At the GGA-PBE level, a F_O center in cubic strontium titanate (space group Pm3̄m) (1 of 24 replaced) shows a computed largest Eg near the Fermi energy of 1.967 eV and a computed energy gap between occupied and unoccupied states of 0.000 eV. Experimentally, undoped SrTiO3 (Pm-3m) has a band gap of 3.2 eV (powder, photoelectrochemical photocurrent spectrum).